formula & symmetry & case & theory & result & observed \\
\hline
manganese bismuth telluride & R$\bar{3}$m & - & r2SCAN+rVV10, Reuss's bound, as under hydrostatic pressure & bulk elastic modulus 31 GPa & - \\
cubic titanium tetrabromide & - & - & BEEF-vdW, with its ensemble's spread & formation energy per atom -1.27 eV atom⁻¹ & formation enthalpy = -619.7 kJ/mol (298 K) \\
rock-salt potassium bromide & Fm$\bar{3}$m & - & revTPSS & transverse optical phonon frequency at the Γ point 103 cm⁻¹ & zone-centre TO phonon = 118 cm⁻¹ (infrared absorption maximum) \\
Hg$_{3}$Se$_{2}$Br$_{2}$ & C2/m & on the r2SCAN+rVV10 structure & G₀W₀@r2SCAN, plus r2SCAN's shift by spin-orbit coupling & computed direct band gap 2.78 eV & band gap = 2.22 eV (direct) \\
wurtz-kesterite Li$_{2}$ZnSnSe$_{4}$ & - & - & SCAN & formation energy per atom -0.90 eV atom⁻¹ & - \\
La3Se4 & I-43d & - & HSE06 & atomic volume 26.6 Å^3/atom & volume = 26.56 Å³/atom (diffraction) \\
NaCl-type sodium bromide & - & - & HSE06+D3 & electronic contribution to the dielectric constant 2.78 & electronic permittivity = 2.6 (rocksalt, long-wavelength electronic) \\
spinel FeV$_{2}$O$_{4}$ & - & - & r2SCAN & computed direct band gap 0.48 eV & - \\